{"formula": "B2 ScAg", "xc": "optB88-vdW", "V/N [Å3/atom]": 20.2, "experimental value": "volume = 19.86 Å³/atom (diffraction)"}
{"formula": "ordered In0.5Ga0.5N", "sg": "#156", "xc": "SevenNet-l3i5+D3(BJ) (machine-learned potential)", "bulk modulus B [GPa]": 146}
{"formula": "AlB7As8", "sg": "#25", "xc": "PET-MAD-S 1.6+D3(BJ) (machine-learned potential)", "lowest zone-center optical phonon frequency (negative if imaginary) [cm⁻¹]": -134.3}
{"formula": "thortveitite-type Sc2Si2O7", "xc": "DFT-PBE", "lattice parameter a [Å]": 6.558, "unit-cell parameter b [Å]": 8.590, "lattice constant c [Å]": 4.737, "D_calc [g/cm³]": 3.295, "average nearest-neighbour interatomic distance [Å]": 1.724, "cell angle beta (conventional cell) [deg]": 102.9, "experimental value": "a = 6.503, b = 8.498, c = 4.682 Å (structure refinement, on the paper's own axes), density = 3.3 g/cm³ (thortveitite)"}
{"formula": "ordered Sn0.5Si0.5O2", "sg": "#216", "xc": "SevenNet-l3i5 (machine-learned potential)", "E_form [eV atom⁻¹]": -1.98}
{"formula": "MoRuSe2Te2", "sg": "#10", "xc": "MACE-MPA-0 (machine-learned potential)", "E_form [eV atom⁻¹]": -0.24}
{"formula": "Cs6CoZnCl10", "sg": "I-42m", "xc": "PET-OMat-S (machine-learned potential)", "V/N [Å3/atom]": 36.6}
{"formula": "ordered Ge0.25Si0.75", "sg": "#156", "case": "+1.2% biaxial strain in the (0001) plane", "xc": "GFN1-xTB (tight binding)", "lowest zone-center optical phonon frequency (negative if imaginary) [cm⁻¹]": 77.27}